Al3InN4 in Cm
functional: r2SCAN
D_calc: 4.50 g cm⁻³
ΔE vs. competing phases: 85 meV/atom
cohesive energy: 5.20 eV atom⁻¹

O4V3 in I41md, element: V
functional: PBEsol+U+V (U and V by linear response)
PBEsol+U+V band gap: 0.89 eV

HfO6Ti2 in Fddd
functional: r2SCAN
V/N: 12.3 Å^3/atom

MgBe2H6 in C2/c, (100) surface
functional: r2SCAN
specific surface energy: 0.20 J/m^2

GeO4Sn2 in P21
functional: r2SCAN+rVV10
V/N: 15.2 Å^3/atom

Mn3Te4V in P63/mmc, (11-20)-oriented surface
functional: r2SCAN+rVV10
remark: perhaps lowered by a distortion
specific surface energy: 0.83 J/m^2

BaCuSi2O6 in I41/acd
functional: r2SCAN
net magnetic moment μ: 0.00 Bohr magnetons per atom

Y2PtAs2 in P63mc
functional: r2SCAN
formation energy per atom: -1.52 eV atom⁻¹

SrAl2O4 in P63
functional: r2SCAN
D_calc: 3.55 g cm⁻³
ΔE vs. competing phases: 7 meV/atom
cohesive energy: 6.22 eV atom⁻¹

B2Co2La in I4/mmm, (105)-oriented surface, ISPIN = 1
functional: r2SCAN
specific surface energy: 1.94 J/m^2

GaIn2O6V in P-6m2
functional: r2SCAN
net magnetic moment per magnetic atom with unconstrained spin directions: 2.00 μB

AuGaPdSc in F-43m, (211)-oriented surface
functional: r2SCAN
specific surface energy: 1.28 J/m^2

CuF6Sr in P-1
functional: r2SCAN
net magnetic moment μ: 0.00 Bohr magnetons per atom

Al3FeMn2 in P-3m1
functional: PBEsol
formation energy per atom: -0.23 eV atom⁻¹

OsRe3Zr2 in P63/mmc
functional: r2SCAN
net magnetic moment μ: 0.00 Bohr magnetons per atom

GeV2N4 in Fd-3m
functional: PBEsol
V/N: 9.7 Å^3/atom

CuNi2Pd in P4/mmm
functional: r2SCAN
maximum local magnetic moment: 0.75 μB
volume magnetization μ_0M: 0.39 T
magnitude of the spin polarization at the Fermi level: 60 %
E(lowest non-FM order) − E(FM): 43 meV per magnetic atom

AsTe in P21/c
functional: r2SCAN+rVV10
shear elastic modulus: 10 GPa
elastic modulus: 26 GPa

IrSbZn2 in C2/m
functional: r2SCAN+rVV10
D_calc: 10.76 g cm⁻³
ΔE vs. competing phases: 59 meV/atom
cohesive energy: 3.70 eV atom⁻¹
Fermi-level density of states: 0.28 per eV per atom

MnPRb in P4/nmm
functional: HSE06
calculated E_gap: 1.94 eV

GaNi2Ta3 in C2/m
functional: r2SCAN
calculated E_gap: 0.00 eV

In2PbS4 in Pnma
functional: r2SCAN
D_calc: 5.93 g cm⁻³
ΔE vs. competing phases: -4 meV/atom
cohesive energy: 3.52 eV atom⁻¹
expt.: In2PbS4 (monoclinic): density = 5.23 g/cm³ (calculated from X-ray cell)

Li13Mn4(PO4)3P4 in I-42m
functional: HSE06
V/N: 12.3 Å^3/atom

Mn3Co2Ga in Cmmm
functional: r2SCAN
remark: the magnetic order is undecided
net magnetic moment μ: 2.13 Bohr magnetons per atom

CuO5Sc3 in P63/mmc
functional: r2SCAN
formation energy per atom: -3.20 eV atom⁻¹

V3NiSb5 in P-3m1
functional: r2SCAN+rVV10
D_calc: 7.10 g cm⁻³
ΔE vs. competing phases: 303 meV/atom
cohesive energy: 3.70 eV atom⁻¹
Fermi-level density of states: 0.58 per eV per atom

K2Nb3O11Sb in R-3c
functional: r2SCAN
D_calc: 5.18 g cm⁻³
ΔE vs. competing phases: -22 meV/atom
cohesive energy: 5.79 eV atom⁻¹

O3PdZr in P4/mmm
functional: r2SCAN
D_calc: 5.54 g cm⁻³
ΔE vs. competing phases: 270 meV/atom
cohesive energy: 5.87 eV atom⁻¹
Fermi-level density of states: 0.07 per eV per atom

CuZnNiO3 in P21/c
functional: r2SCAN+U
formation energy per atom: -1.18 eV atom⁻¹

NaSbSr in P-62m
functional: a fit to the RPA's screening (on r2SCAN's bands)
inverse screening length: 1.10 Å⁻¹

chalcopyrite magnesium silicon nitride
functional: r2SCAN+rVV10
shear elastic modulus: 106 GPa
elastic modulus: 267 GPa
expt.: MgSiN2 (Pna21): shear modulus = 113 GPa (powder), Young's modulus = 281 GPa (powder)

HfSbPS6 in P21/c
functional: r2SCAN+rVV10
D_calc: 3.98 g cm⁻³
ΔE vs. competing phases: 48 meV/atom
cohesive energy: 4.26 eV atom⁻¹